Simulation summary

- Ba₂SiSe₂S₂ (P2₁/m): r²SCAN50 calculated energy band gap 6.0 eV
- Ta₄Co₇Ag (R3̄m), uniaxial strain ∥ [11̄00]: -3%, transverse dimensions constant: PBEsol calculated energy band gap 0.0 eV
- ordered Ge₀.₁₂₅Si₀.₈₇₅ (Cm), under biaxial strain of -0.8% in the (010) plane: r²SCAN unit cell dimension a 12.71 Å, lattice parameter b 3.881 Å, lattice parameter c 6.637 Å, D_calc 2.773 g/cm^3, average distance from each atom to its closest neighbor 2.344 Å, shortest center-to-vertex distance in the Ge coordination polyhedron 2.381 Å
- Mn4P2O9 (Pnma): MACE-MPA-0 (machine-learned potential) average volume per atom 13 Å^3/atom
- NbNO₂F₆ (C2/m): BEEF-vdW heat of formation -2.2 eV per atom
- KHSeO₃ (P1̄): r²SCAN conduction-band effective mass 1.44 mₑ
- MoP₂ (C2/m), -2.4% uniaxial deformation along [001]: r²SCAN unit cell dimension a 8.489 Å, lattice parameter b 3.192 Å, lattice parameter c 7.310 Å, D_calc 6.027 g/cm^3, average distance from each atom to its closest neighbor 2.383 Å, shortest center-to-vertex distance in the Mo coordination polyhedron 2.436 Å [experiment: MoP2 (C2/m): c = 7.472 Å (X-ray diffraction, on the paper's own axes)]
- Co₃CuNi₄ (Cm): HSE06 magnetic moment 1.1 μB/atom
- RbAgC2 (P4/mmm): r²SCAN G_VRH 13.69 GPa, E_VRH 35.56 GPa, elastic stiffness constant C11 26.29 GPa, elastic stiffness constant C12 14.79 GPa, elastic stiffness constant C13 1.42 GPa
- ordered Zr₀.₅Ti₀.₅PtSi (R3m): PBEsol average volume per atom 18 Å^3/atom
- WOBr₂I₂ (P1̄), P1̄ atomic arrangement with 57% mixed pairs: r²SCAN+rVV10 average volume per atom 29 Å^3/atom
- Sc2O3 (R-3c): MACE-MPA-0+D3(BJ) (machine-learned potential) total energy with respect to the C2/m structure -45.04 meV atom⁻¹
- Ca₃YNP₂ (Immm): optPBE-vdW heat of formation -1.4 eV per atom
- Eu2AuGe (Fm-3m): PET-OMat-S (machine-learned potential) average volume per atom 26 Å^3/atom
- Co₂PtCu (Pmmm): PBEsol+DMFT long-time d-shell moment in the paramagnet (maximum over sites) 1.251 Bohr magnetons, largest instantaneous d-shell magnetic moment 1.755 Bohr magnetons, quasiparticle mass renormalisation 3.238
- CaZnAsI (R3̄m), shear strain of +3.6% between the [11̄00] and [0001] directions: rev-vdW-DF2 calculated smallest valence-to-conduction band gap at the same k-point 0.536 eV
- Rb₂TeCl₄Br₂ (I4/mmm): HSE06 calculated energy band gap 3.0 eV
- CCl₃F₃Si (C2/m): PET-MAD-S 1.6+D3(BJ) (machine-learned potential) heat of formation -1.6 eV per atom
- CrMn2Co (Fm-3m), +1.6% biaxial strain in the (110) plane: PBEsol+DMFT long-time d-shell moment in the paramagnet (maximum over sites) 1.775 Bohr magnetons, largest instantaneous d-shell magnetic moment 2.611 Bohr magnetons, quasiparticle mass renormalisation 3.206
- ordered InTe₀.₅Se₀.₅ (Fmmm): SCAN+rVV10 heat of formation -0.4 eV per atom
- Mo₂B (P3̄1m): SevenNet-l3i5 (machine-learned potential) (remark: without LO-TO splitting) top zone-centre optical mode 721 1/cm
- Sr2Ta2O7 (Cmc21), +1.5% uniaxial strain along [010], other dimensions held: r²SCAN total energy per atom referenced to zero strain 1.506 meV atom⁻¹, σ (uniaxial, tension positive) 2.743 GPa
- Li₃GaH₆ (C2/m): MS1 (remark: doubtful: it includes the strain energy of another functional's geometry) heat of formation -0.2 eV per atom
- Al₇N₂P₅ (I4̄m2): GFN1-xTB (tight binding) average volume per atom 19 Å^3/atom